First-principles data

Compound, Symmetry, System, expt., Method, Remark, Result
ZrSc2C, R-3m, -, -, DFT-r2SCAN, -, largest atomic moment 0.56 μB; magnetisation 0.00 T; size of the spin polarisation at Fermi level 0.00 %; lead of parallel spins over the best other order -17 meV per magnetic atom
BP, P63mc, -, "BP (F-43m): formation enthalpy = -115 kJ/mol, or -0.598 eV per atom (give or take 0.024, from β-rhombohedral boron and white phosphorus, at 298 K, by fluorine combustion calorimetry)", r2SCAN+rVV10, -, formation energy -0.5 eV/atom
PbS2, P-3m1, (10-10) surface, -, r2SCAN+rVV10, -, surface energy 0.2 J/m2
Sn5Be8Se10Cl16, P-1, -, -, DFT-r2SCAN, -, density 2.97 g/cm³; energy above competing phases 16 meV/atom; cohesive energy 3.53 eV/atom
Ti3Ba6Te2O18, Imm2, -, -, DFT-HSE06, -, calculated least direct gap 4.44 eV
InMg4LiS6, C2/m, -, -, DFT-HSE06, -, volume 18 Å³/atom
IrTe2, Pa-3, -, "IrTe2 (C2/m): band gap = 0 eV (a metal, no gap)", DFT-HSE06, -, calculated band gap 0.0 eV
Th25LaBa5P32, P2/m, -, -, DFT-PBEsol, -, volume 26 Å³/atom
Ti2BN, I41/amd, -, -, DFT-r2SCAN, -, magnetic moment 0.0 μB/atom
Cu4Ac3Si4, Immm, (112) slab, -, DFT-r2SCAN, -, work function 3.3 eV
RuCd8Hg2MgS12, P1, -, -, DFT-HSE06, -, calculated band gap 1.4 eV
GeNbSe, C2/m, -, -, r2SCAN+rVV10, -, density 7.36 g/cm³; cohesive energy 5.08 eV/atom; states at Fermi level 0.236 per eV per atom
Sr3Ni2GeSi3O15, Cc, -, -, DFT-r2SCAN, -, formation energy -2.4 eV/atom
Be2HgTe3, Imm2, -, -, r2SCAN+rVV10, -, formation energy -0.3 eV/atom
Cr2Sn3O22P4, P-1, -, -, DFT-HSE06, -, calculated band gap 3.8 eV
CuS2O7, C2/c, -, -, r2SCAN+U+rVV10, the magnetic order is undecided, largest atomic moment 0.78 μB; magnetisation 0.09 T; lead of parallel spins over the best other order 0.0 meV per magnetic atom